{"formula": "GeSb2S4", "sg": "R3m, #160", "case": "-1.6% biaxial strain in the (0001) plane", "xc": "rev-vdW-DF2", "energy relative to the unstrained cell [meV/atom]": 3.860, "mean in-plane stress, positive in tension [GPa]": -1.642}
{"formula": "NiCuAl2", "sg": "P-6m2, #187", "xc": "EAM (force field)", "remark": "doubtful: it relaxed to a cell whose proportions differ from the given one's by over 8%", "elastic constant C44 [GPa]": 18.99, "Poisson's ratio (Hill average)": 0.357, "longitudinal speed of sound in a polycrystal [km/s]": 4.486, "transverse speed of sound in a polycrystal [km/s]": 2.115, "elastic Debye temperature [K]": 293.6}
{"formula": "ordered ZrS1.25Se0.75", "case": "ultrathin sheet, +0.8% biaxial strain in its plane", "xc": "r2SCAN", "hole mass (harmonic mean over directions) [m_e]": 0.242}
{"formula": "ordered Sr0.5Ca0.5TiO3", "sg": "P4mm, #99", "case": "on the lattice of SrPbTi2O6", "xc": "r2SCAN", "hole mass (harmonic mean over directions) [m_e]": 1.390}
{"formula": "Ru4HgPb", "sg": "P-6m2, #187", "xc": "PBEsol", "remark": "doubtful", "net magnetic moment [μB per atom]": 0.36}
{"formula": "ordered Si0.5Sn0.5", "sg": "P63mc, #186", "xc": "LDA", "remark": "doubtful: the gap is so narrow that the bands may be crossed or inverted", "theoretical band gap [eV]": 0.13}
{"formula": "BaMnSb2", "sg": "I4/mmm, #139", "case": "+0.75% uniaxial strain along [110]", "xc": "r2SCAN", "largest spin moment on one atom [μB]": 4.158, "energy relative to the unstrained cell [meV/atom]": 0.302, "uniaxial stress, positive in tension [GPa]": 0.457, "measured": "BaMnSb2 (I4/mmm): ordered moment = 3.95 μB (for Mn, at 4 K, by neutron diffraction, on a single crystal)"}
{"formula": "Li2MgSn", "sg": "P63/mmc, #194", "xc": "PBEsol", "bulk modulus [GPa]": 32}
{"formula": "Ca3PBi", "sg": "P-6m2, #187", "case": "on the lattice of Sr3PBi", "xc": "PBE", "theoretical band gap [eV]": 0.00}
{"formula": "hcp Cu", "sg": "P63/mmc", "case": "-1.6% biaxial strain in the (0001) plane", "xc": "GFN1-xTB (tight binding)", "lowest optical phonon at the zone centre (negative if imaginary) [cm⁻¹]": 61.43}
{"formula": "dhcp Pd", "xc": "TPSS", "volume [Å³ per atom]": 14.9, "measured": "Pd (Fm-3m): volume = 14.75 Å³/atom (diffraction)"}
{"formula": "RbAg3O2", "sg": "P-3m1, #164", "xc": "PBE0", "theoretical band gap [eV]": 3.15}